Experimentally, Cs3Sb2I9 (P-3m1) has a volume of 46.04 Å³/atom (diffraction). Calculations on 2D layered perovskite Cs3Sb2I9 with optB86b-vdW yield a V/N of 45.0 A^3/atom. When FePt (P4/mmm) is measured, the volume is 13.80 Å³/atom (diffraction). With DFT-r2SCAN, we obtain for fct FePt a V/N of 14.0 A^3/atom. As measured, Li2Se (Fm-3m) has a volume of 18.05 Å³/atom (diffraction). Calculations on antifluorite Li2Se [Fm-3m, cubic] with LAK yield a V/N of 18.2 A^3/atom. As measured, K3Cr2P3S12 (P21/c) has a volume of 25.68 Å³/atom (diffraction). With DFT-PBEsol, we obtain for K3Cr2P3S12 [P21/c, monoclinic] a V/N of 26.4 A^3/atom. Experimentally, CrAs (Pnma) has a volume of 15.57 Å³/atom (diffraction). With DFT-PBE, we obtain for CrAs [Pnma, orthorhombic] a V/N of 15.5 A^3/atom. Calculations on LiSrAlF6 [P-31c] with vdW-DF-cx yield a V/N of 12.9 A^3/atom. In experiments on CaMgSiO4 (Pnma), the volume is 12.20 Å³/atom (diffraction). Calculations on CaMgSiO4 olivine with rVV10 yield a V/N of 12.4 A^3/atom. As measured, HfPt (Pm-3m) has a volume of 16.85 Å³/atom (diffraction). Calculations on CrB-type HfPt with DFT-PBEsol yield a V/N of 18.3 A^3/atom. In experiments on TiNi (P21/m), the volume is 13.68 Å³/atom (diffraction). Calculations on B2 TiNi with PBE+D3 yield a V/N of 13.1 A^3/atom. Measurements on Li2In2GeSe6 (Cc) find a volume of 25.68 Å³/atom (296 K, diffraction). Calculations on Li2In2GeSe6 [Cc, monoclinic] with DFT-PBEsol yield a V/N of 25.4 A^3/atom. Calculations on TlHgCl3 [Pnma, orthorhombic] with r2SCAN+rVV10 yield a V/N of 26.8 A^3/atom. Experimentally, SrSiO3 (C2/c) has a volume of 14.92 Å³/atom (293 K, diffraction). Calculations on α-SrSiO3 with optB88-vdW yield a V/N of 15.0 A^3/atom. As measured, PdSe (P42/mbc) has a volume of 19.50 Å³/atom (153 K, diffraction). With PBE0, we obtain for PdSe [P42/mbc, tetragonal] a V/N of 19.9 A^3/atom. When HgSb4S8 (C2/c) is measured, the volume is 24.06 Å³/atom (diffraction). Calculations on livingstonite (HgSb4S8) with vdW-DF2 yield a V/N of 28.9 A^3/atom. With r2SCAN-L, we obtain for tetragonal CsAuBr3 perovskite [I4/mmm] a V/N of 35.0 A^3/atom. Measurements on K2Se (Fm-3m) find a volume of 37.69 Å³/atom (diffraction). With optB88-vdW, we obtain for antifluorite K2Se a V/N of 37.2 A^3/atom.